Simulation summary

## HgCd<sub>2</sub>O<sub>3</sub> (space group R-3m, no. 166)
HSE06 results
heat of formation: -0.80 eV atom⁻¹

## In2N (space group R-3m)
SCAN+rVV10 results
heat of formation: 0.18 eV atom⁻¹

## RbKO (space group P4/nmm, no. 129)
RPA@r2SCAN results
heat of formation: -1.06 eV atom⁻¹

## Ge2STe3 (space group Cm)
RPA@r2SCAN results
remark: doubtful: it includes the strain energy of another functional's geometry
heat of formation: -0.05 eV atom⁻¹

## TiWMo2Si8 (space group Pmmm)
r²SCAN results
heat of formation: -0.41 eV atom⁻¹

## CdRbSbCl<sub>6</sub> (space group P312, no. 149)
r2SCAN+SOC results
heat of formation: -1.41 eV atom⁻¹

## BaCa8P6 (space group R-3)
r²SCAN results
heat of formation: -1.31 eV atom⁻¹

## Ti<sub>2</sub>Ge<sub>3</sub>C<sub>5</sub> (space group R3m, no. 160)
SCAN+rVV10 results
remark: doubtful: it includes the strain energy of another functional's geometry
heat of formation: 0.11 eV atom⁻¹

## Sn<sub>4</sub>SiGe<sub>5</sub> (space group Imm2, no. 44)
SevenNet-l3i5 (machine-learned potential) results
heat of formation: 0.04 eV atom⁻¹

## CrV<sub>7</sub> (space group P-4m2, no. 115)
PBEsol results
heat of formation: 0.05 eV atom⁻¹

## stannite SnZnCu<sub>2</sub>S<sub>4</sub>
SevenNet-0 (machine-learned potential) results
heat of formation: -0.47 eV atom⁻¹
experimental value: SnZnCu2S4 (I-4): formation enthalpy -467.6 kJ/mol

## Zr<sub>2</sub>Na<sub>4</sub>Se<sub>3</sub>S<sub>3</sub> (space group Cm, no. 8)
PBEsol results
heat of formation: -1.32 eV atom⁻¹

## B<sub>5</sub>N<sub>4</sub>P (space group I-4, no. 82)
PET-OMat-S (machine-learned potential) results
heat of formation: -0.76 eV atom⁻¹

## AuNa (space group Cmcm, no. 63)
optB88-vdW results
remark: doubtful: it includes the strain energy of another functional's geometry
heat of formation: -0.34 eV atom⁻¹

## Ru2Cu (space group I4/mmm)
PET-OMat-S (machine-learned potential) results
heat of formation: 0.20 eV atom⁻¹

## InB<sub>3</sub>Sb<sub>2</sub>As<sub>2</sub> (space group R3m, no. 160)
r2SCAN+D3(BJ) results
heat of formation: 0.23 eV atom⁻¹

## NiRuSr (space group Imma, no. 74)
SevenNet-0 (machine-learned potential) results
heat of formation: 0.14 eV atom⁻¹

## stannite SnHgCu<sub>2</sub>Se<sub>4</sub>
PET-MAD-S 1.6 (machine-learned potential) results
heat of formation: -0.33 eV atom⁻¹

## AgNiY<sub>2</sub> (space group Amm2, no. 38)
HSE06 results
heat of formation: -0.32 eV atom⁻¹

## In2PSb (space group C2/m)
HSE06 results
heat of formation: 0.00 eV atom⁻¹

## OsSr<sub>2</sub>H<sub>6</sub> (space group Fm-3m, no. 225)
r²SCAN results
heat of formation: -0.69 eV atom⁻¹

## In2GaAlSb2P2 (space group P1)
r2SCAN+SOC results
heat of formation: -0.34 eV atom⁻¹

## Al<sub>2</sub>Pd<sub>5</sub>La (space group I4/mmm, no. 139)
r²SCAN results
heat of formation: -0.91 eV atom⁻¹

## Cr<sub>3</sub>MnW<sub>2</sub> (space group Amm2, no. 38)
MS1 results
heat of formation: 0.17 eV atom⁻¹

## Pd<sub>3</sub>Pt<sub>4</sub>Si (space group I4/mmm, no. 139)
PBEsol results
heat of formation: -0.25 eV atom⁻¹

## Zn<sub>4</sub>HgMg<sub>3</sub>Se<sub>8</sub> (space group P3m1, no. 156)
HSE06 results
remark: doubtful: it includes the strain energy of another functional's geometry
heat of formation: -0.99 eV atom⁻¹

## CuHfGe (space group P-6m2, no. 187)
PBEsol results
remark: doubtful: it relaxed to a cell whose proportions differ from the given one's by over 8%
heat of formation: -0.49 eV atom⁻¹

## HgAgNaGeSSe<sub>3</sub> (space group P1, no. 1)
TM results
remark: doubtful: it includes the strain energy of another functional's geometry
heat of formation: -0.36 eV atom⁻¹

## MgIr<sub>3</sub>V<sub>2</sub> (space group P4/mmm, no. 123)
PBEsol results
heat of formation: -0.45 eV atom⁻¹

## Cu<sub>6</sub>TaTi<sub>2</sub> (space group P6/mmm, no. 191)
mBEEF results
heat of formation: -0.09 eV atom⁻¹

## MoPtTe4 (space group P-3m1)
RPA@PBEsol results
remark: doubtful: it includes the strain energy of another functional's geometry
heat of formation: -0.20 eV atom⁻¹

## Ti<sub>2</sub>TaHfN<sub>4</sub> (space group Pmmm, no. 47)
r2SCAN+D3(BJ)-ATM results
remark: doubtful: it includes the strain energy of another functional's geometry
heat of formation: -1.75 eV atom⁻¹